Calculated properties

Task: estimate the r2SCAN+rVV10 result for rhombohedral BiSbTeSe2 [R3m].
Answer: density 6.83 g cm⁻³, signed distance to the hull of all other phases (positive above) -3 meV per atom and cohesive energy of the solid 2.97 eV atom⁻¹

Task: estimate the r2SCAN+rVV10 result for monoclinic Y3Te2Se2 [C2/m].
Answer: bulk modulus K 50 GPa

Task: estimate the Ziman's formula (on r2SCAN's electron-phonon coupling, with PBEsol's spin-orbit correction) result for trigonal Sc4AsTe3 [P-3m1] (spin-orbit: if heavy).
Answer: relative increase in electron-phonon resistivity with temperature at 300 K in r²SCAN (spin-orbit correction included, if any) 0.364 % per K

Q: What does Boltzmann equation in r2SCAN+rVV10, with Zn's mass set to 24.3 give for orthorhombic Mg2ZnSe2S [Cmc21] (temperature: 300, mass of: Zn, mass: 24.3)?
A: The average lattice thermal conductivity at 300 K (BTE, r2SCAN) with the atomic mass of one element changed is 10.77 W/m·K, the largest eigenvalue of κ_lat (r2SCAN, phonon BTE, T = 300 K, one element's mass altered) is 11.73 W/m·K, the κ_lat along the lowest-conductivity axis (T = 300 K, BTE, r²SCAN, mass of one atomic species changed) is 9.62 W/m·K, the lattice thermal conductivity anisotropy κ_max/κ_min at 300 K with one element's mass changed (BTE, r2SCAN) is 1.22, the κ_lat (avg., isotopically pure, 300 K, r2SCAN-BTE, mass of one element modified) is 11.24 W/m·K and the mean relative phonon linewidth at 300 K (BTE, r2SCAN, one element's mass changed) is 0.93 %.

Task: estimate the r2SCAN's bands fitted to HSE06's (with spin-orbit coupling) result for Mg2Cd3TeS4 [Cmc21] (temperature: 900, bands: hse06, carriers: electrons, doping: 19).
Answer: E_g used (HSE06+SOC) 2.35 eV

Task: estimate the r2SCAN+rVV10 result for the (130) surface of LaNiIn4 [Cmcm] (no spin).
Answer: surface energy per unit area 1.11 J m-2

Q: What does Ziman's formula (on r2SCAN's electron-phonon coupling, with PBEsol's spin-orbit correction) give for PbLa4Te3 [I4/mmm]?
A: The relative increase in electron-phonon resistivity with temperature at 300 K in r²SCAN (spin-orbit correction included, if any) is 0.345 % per K.

Q: What does r2SCANh give for monoclinic lanthanum orthotantalate?
A: The static dielectric constant κ is 53.3.
Measurements on LaTaO4 (P21/c) find a static permittivity of 21.2 (monoclinic P21/c, ceramic, 300 K, infrared reflectivity fit).